Calculated properties

SiO2 (silica), thin (10-10)-oriented layer, with a thickness of about 7 Å by revPBE => ionisation energy 7.28 eV
Al2As3In4P3 [Cm] by PBEsol => heat of formation -0.27 eV per atom
BC7Cs [Amm2], neutral B vacancy, calculated in a cell of 36 atoms by PBE+D3(BJ) => theoretical widest DOS gap near the Fermi level EF 0.579 eV, theoretical energy separation between the highest filled and lowest empty states 0.579 eV
Ta2O5 (tantalum pentoxide) [Pmmn], (010) slab, film 13.0 angstroms in thickness by PBE => electron affinity (EA) 4.32 eV [experiment: Ta2O5 (phase not stated): electron affinity = 3.3 eV]
InN3ScY [P3m1], neutral Sc on the In site, vs. pure elements, 24 atoms/cell by PBEsol => ΔEf -4.18 eV
SnBiSbTe4, sheet by HSEsol (remark: doubtful) => ionisation energy 5.42 eV
SnWO4 (tin tungstate) [I4_1md] by r2SCAN => volume per atom 12.0 Å³ per atom [experiment: SnWO4 (Pnna): volume = 13.65 Å³/atom (diffraction)]
AlInO3 [C2/m] by AM05 => theoretical electronic band gap 2.31 eV
hexagonal-diamond Ge [P63/mmc], neutral O interstitial, 36-atom cell, from the pure elements by optB86b-vdW (remark: doubtful: it includes the strain energy of another functional's geometry) => ΔEf -1.26 eV
ordered Hf0.75Zr0.25S2 [P1] by PBEsol => avg. distance from Hf to its 7 NNs 2.587 angstrom
Pt2SSeTe2, two-dimensional structure by PBEsol (remark: doubtful) => ionisation energy 5.91 eV
LiAlO2 (lithium aluminate) [P4_12_12], neutral Al vacancy, calculated in a cell of 32 atoms by PBEsol => mean radial displacement of the defect's first coordination shell (positive outward) 0.174 angstrom, maximum atomic displacement in the host lattice 0.314 angstrom
In3PAs2 [P3m1], (11-20) surface, 6.5 Å film by PBE+D3(BJ) => theoretical direct band gap 0.891 eV [experiment: bulk In3PAs2 (alloy, F-43m): band gap = 0.7 eV (0 K, transmission edge and photoluminescence)]
FeB-type hafnium monosilicide [Pnma], substitutional Zr impurity at the Hf site, 1/16 substitution by PET-OMat-S (machine-learned potential) => ΔE_sub -0.27 eV
HfO7SiY2 [Cm] by PBE => theoretical electronic band gap 4.86 eV
PbSnTe2, thin (110)-oriented layer, film thickness ~10 Å, {100}-oriented with respect to the parent cubic axes, Zn in place of the outermost Sn by PBEsol => mean nearest-neighbour (NN) spacing 3.026 angstrom, height difference Δz between the highest and lowest atoms 6.373 angstrom, dNN between a substituted site and the rest of the film 2.740 angstrom
willemite-II silicon nitride [I-43d] by PBEsol => low-frequency dielectric constant 9.5 [experiment: Si3N4 (phase not stated): static permittivity = 7 (microwave)]
GeMo [P6/mmm], (10-10) slab, film 15.6 angstroms in thickness by revPBE => theoretical electronic band gap 0.00 eV
L12 Ag3Au by PET-MAD-S 1.6 (machine-learned potential) => volume per atom 17.6 Å³ per atom
CNTi4 [C2/m], (100) slab, film 8.9 angstroms in thickness by MACE-MPA-0 (machine-learned potential) => surface energy γ 2.02 J m⁻²
CdI2-type hafnium disulfide, two-dimensional structure, 5 monolayers by LDA => electron band mass 0.43 m_0
La2O3 (lanthanum oxide) [C2/m], neutral native La interstitial, -2.4% biaxial (10-10) strain, 30-atom supercell, O-rich conditions by PBEsol (remark: doubtful: it includes the strain energy of another functional's geometry) => ΔEf 14.19 eV
MnFe3N [R-3m] by rSCAN => theoretical electronic band gap 0.00 eV
NbS8W3 [Pmm2], neutral W vacancy (site 3 of 3), vs. pure elements, 24 atoms/cell by PBE+D3(BJ) => ΔEf 6.42 eV